{"compound": "Ge1 Hf1 O8 Ti2", "space_group": "Cmmm", "system": "in the HfSn2GeO8 lattice", "method": "hybrid DFT (HSE06)", "computed Eg [eV]": 3.26}
{"compound": "Ga1 La2 Ni1", "space_group": "Amm2", "system": "in the La2PtGa lattice", "method": "hybrid DFT (HSE06)", "computed Eg [eV]": 0.00}
{"compound": "Cd1 S2 Zn1", "space_group": "P3m1", "system": "(0001) plane strained biaxially by +1%", "method": "DD-PBE0", "computed Eg [eV]": 2.52}
{"compound": "Cl3 P1 Zn3", "space_group": "Pm", "method": "DFT (PBEsol)", "computed Eg [eV]": 1.59}
{"compound": "Ir1 Pd3", "space_group": "Pm-3m", "method": "r2SCAN-L", "computed Eg [eV]": 0.00}
{"compound": "Cs1 H6 K2 N3", "space_group": "Cm", "method": "hybrid DFT (HSE06)", "computed Eg [eV]": 3.25}
{"compound": "HfZr2", "space_group": "P6/mmm", "system": "-1.5% biaxial strain in the (0001) plane", "lab value": "unstrained HfZr2 (phase not stated): band gap = 0 eV (a metal, no gap)", "method": "HSE03", "computed Eg [eV]": 0.00}
{"compound": "Au2 S1 Se3 Tl2", "space_group": "Amm2", "system": "-1.2% strain applied along the [010] axis", "method": "hybrid DFT (HSE06)", "remark": "doubtful", "computed Eg [eV]": 0.43}
{"compound": "Ag1 Ca2 In1 Se4", "space_group": "I-42m", "method": "DFT (r2SCAN)", "computed Eg [eV]": 1.72}
{"compound": "O8 Pb1 S2 Sr1", "space_group": "P-3m1", "method": "hybrid DFT (HSE06)", "computed Eg [eV]": 5.47}
{"compound": "Bi1 Ca2 Cd1 Sb1", "space_group": "Cmc21", "system": "in the Ca2MgSbBi lattice", "method": "hybrid DFT (HSE06)", "computed Eg [eV]": 0.69}
{"compound": "Al1 Fe1 Mn1 Mo1", "space_group": "P4mm", "system": "(100) plane strained biaxially by +2.4%", "method": "hybrid DFT (HSE06)", "computed Eg [eV]": 0.00}
{"compound": "C1 P1 Sb2 Ti4", "space_group": "P-3m1", "method": "hybrid DFT (HSE06)", "computed Eg [eV]": 0.00}
{"compound": "As2 Cs1 Mg2 Na1", "space_group": "P4mm", "system": "in the CsNaMg2P2 lattice", "method": "DFT (PBEsol)", "computed Eg [eV]": 0.83}
{"compound": "Pb1 Se5 Sr4", "space_group": "I4/m", "system": "in the Sr4PbS5 lattice", "method": "hybrid DFT (HSE06)", "computed Eg [eV]": 2.51}
{"compound": "ZnCN2", "space_group": "R-3m", "lab value": "ZnCN2 (I-42d): band gap = 4.32 eV (indirect gap)", "method": "DSH", "computed Eg [eV]": 4.23}
{"compound": "Mg1 Ni1 Pt2", "space_group": "Cmmm", "system": "shear strain of +4.5% between the [010] and [100] directions", "method": "hybrid DFT (HSE06)", "computed Eg [eV]": 0.00}
{"compound": "Cl4 F2 Rb2 Sn1", "space_group": "C2/m", "method": "r2SCAN0", "computed Eg [eV]": 6.10}
{"compound": "F6 Ir1 Lu1", "space_group": "R-3", "method": "B3LYP+SOC", "computed Eg [eV]": 4.29}
{"compound": "γ′-trinickel aluminide", "space_group": "Pm-3m", "system": "+1% strain applied along the [001] axis", "lab value": "unstrained Ni3Al (Cu3Au type, Pm-3m): band gap = 0 eV (a metal, no gap)", "method": "DFT (r2SCAN)", "computed Eg [eV]": 0.00}
{"compound": "HfTiZn2", "space_group": "P4/mmm", "method": "PBEsol+SOC", "computed Eg [eV]": 0.00}
{"compound": "CdB2SiO6", "space_group": "R-3", "method": "DFT (r2SCAN)", "computed Eg [eV]": 4.95}
{"compound": "Se1 Sr2 Te1", "space_group": "P4/mmm", "method": "hybrid DFT (HSE06)", "computed Eg [eV]": 2.70}
{"compound": "Sn3GeSe4", "space_group": "Pm", "system": "-2.25% uniaxial strain along [010]", "method": "hybrid DFT (HSE06)", "computed Eg [eV]": 0.79}